Hg3AsS4Br (P63mc): theory against experiment

Lattice constant c. Calculations give 9.215 Å with vdW-DF3-opt2, 9.714 Å with LAK, 10.07 Å with PBE0, 10.03 Å with HSE06, 9.261 Å with optB86b-vdW, 8.917 Å with revPBE+D3, 8.935 Å with LDA, 9.62 Å with r²SCAN, 9.437 Å with HSEsol, 9.662 Å with r2SCAN0, 10.27 Å with PBE, 9.644 Å with r2SCANh, 9.574 Å with SCAN and 9.294 Å with PBEsol. Experiment gives 9.364 Å (hexagonal) and 9.347 Å (single crystal, 293 K, single-crystal X-ray diffraction).

Band gap. Calculations give 1.17 eV with rVV10, 1.31 eV with optB88-vdW, 3.20 eV with PBE0, 2.78 eV with evGW0, on the r2SCAN structure, 2.36 eV with HSE06 with spin-orbit coupling, on the r2SCAN structure, 1.80 eV with r²SCAN, 1.31 eV with LDA, 1.36 eV with optB86b-vdW, 1.59 eV with PBE, 3.05 eV with PBE0, on the r2SCAN structure, 1.79 eV with SCAN, 1.42 eV with PBEsol, 2.38 eV with HSE06 and 1.84 eV with MS2. Experiment gives 2.43 eV (optical gap, taken as an indirect gap, at room temperature, from a Tauc plot of absorption, on a single crystal).

Lattice constant a. Calculations give 7.643 Å with rVV10, 7.548 Å with r2SCAN-L, 7.441 Å with PBEsol, 7.562 Å with PBE, 7.486 Å with HSE06, 7.505 Å with r²SCAN, 7.487 Å with revTPSS, 7.38 Å with LDA, 7.476 Å with r2SCAN+rVV10, 7.463 Å with r2SCAN0, 7.49 Å with PBE0, 7.456 Å with OFR2, 7.48 Å with r2SCAN+D3 and 7.651 Å with LAK. Experiment gives 7.43 Å (hexagonal) and 7.437 Å (single crystal, 293 K, single-crystal X-ray diffraction).